HSE run on RbBaSb [P63/mmc] finished: average volume per atom = 40.6 Å3/atom
GFN1-xTB (tight binding) run on tetragonal Ga4As2BiP [I-4] finished: average volume per atom = 26.7 Å3/atom
r²SCAN run on rhombohedral RbLiTlSb [R3m] finished: average volume per atom = 34.2 Å3/atom
r²SCAN run on monoclinic CdSbS2Br [C2/m] finished: average volume per atom = 25.3 Å3/atom [experiment: volume 24.56 Å³/atom (293 K, diffraction)]
mBEEF run on rhombohedral LaCuO3, -1.2% axial strain in the [0001] direction finished: average volume per atom = 11.5 Å3/atom [experiment: unstrained LaCuO3 (R-3c): volume 11.54 Å³/atom (diffraction)]
r2SCANh run on tetragonal RbTl2NbSe4 [I-42m] finished: average volume per atom = 32.9 Å3/atom
r²SCAN run on orthorhombic TiNb2Mn [Immm] finished: average volume per atom = 15.7 Å3/atom
r²SCAN run on tetragonal Ba2SeH2 [I4/mmm] finished: average volume per atom = 24.3 Å3/atom
GGA-PBEsol run on orthorhombic aluminum orthotantalate (AlTaO4) [Cmmm] finished: average volume per atom = 10.4 Å3/atom [experiment: AlTaO4 (C2/m): volume 11.73 Å³/atom (diffraction)]
GGA-PBEsol run on NbAu [P4/mmm] finished: average volume per atom = 17.0 Å3/atom
GGA-PBEsol run on trigonal Ti3W3Al2C4 [P3m1] finished: average volume per atom = 12.0 Å3/atom
HSE run on GdTeSe2O [P4/nmm] finished: average volume per atom = 22.4 Å3/atom
mBEEF run on B2NP [P-4m2], +1.5% biaxial strain in the (110) plane finished: average volume per atom = 8.7 Å3/atom
optB88-vdW run on trigonal Ru2NiAl3 [P-3m1], pressurized to 7.5 GPa finished: average volume per atom = 12.6 Å3/atom
r²SCAN run on tetragonal NaMgAsO4 [I-4] finished: average volume per atom = 15.1 Å3/atom
HSE run on tetragonal CuTa2Sb3 [P-4m2] finished: average volume per atom = 19.5 Å3/atom
HSEsol run on tetragonal Hf3Ta5V4 [I4mm] finished: average volume per atom = 17.2 Å3/atom
GFN1-xTB (tight binding) run on InAl2As3 [Imm2], at 2 GPa finished: average volume per atom = 22.1 Å3/atom
r²SCAN run on orthorhombic MgCaO2 [Pmmn] finished: average volume per atom = 11.6 Å3/atom
AM05 run on cubic YPt2Sn [Fm-3m] finished: average volume per atom = 18.9 Å3/atom
HSE run on hexagonal Ti4ZnInN2 [P-6m2] finished: average volume per atom = 13.6 Å3/atom
HSE run on tetragonal HfAl2Si [I4/mmm] finished: average volume per atom = 16.3 Å3/atom
r²SCAN run on AlN [F-43m], +4.5% uniaxial strain along [001] finished: average volume per atom = 10.6 Å3/atom [experiment: unstrained AlN (P63mc): volume 10.43 Å³/atom (diffraction)]
GGA-PBEsol run on hexagonal Ti3Ir2NiZn3 [P-62m] finished: average volume per atom = 14.1 Å3/atom
MACE-MPA-0 (machine-learned potential) run on tetragonal aurous chloride (AuCl) [I4_1/amd], (001) biaxial strain, ε = +1.5% finished: average volume per atom = 29.8 Å3/atom
rVV10 run on 3R-tungsten(IV) sulfide [R3m], -1.6% axial strain in the [1-100] direction finished: average volume per atom = 18.4 Å3/atom [experiment: unstrained WS2 (R3m): volume 17.74 Å³/atom (diffraction)]
HISS+SOC run on Cu2ZnGeTe4 [I-4], +2% uniaxial strain along [100] finished: average volume per atom = 27.4 Å3/atom
GGA-PBEsol run on monoclinic Cd3In3P3Se2S [Cm] finished: average volume per atom = 26.1 Å3/atom
PBEsol+D3 run on hexagonal Ba2Zn2SiGe [P-6m2] finished: average volume per atom = 25.7 Å3/atom
PET-MAD-S 1.6+D3(BJ) (machine-learned potential) run on tetragonal Zn3SSe2 [I-4m2], (001) biaxial strain, ε = +1.6% finished: average volume per atom = 21.6 Å3/atom
r²SCAN run on cubic plumbous chloride (PbCl2) [Fm-3m] finished: average volume per atom = 28.6 Å3/atom [experiment: PbCl2 (Pnma): volume 25.91 Å³/atom (diffraction)]
HSE run on rhombohedral Ga2PSb [R3m], (0001) biaxial strain, ε = -1.2% finished: average volume per atom = 24.0 Å3/atom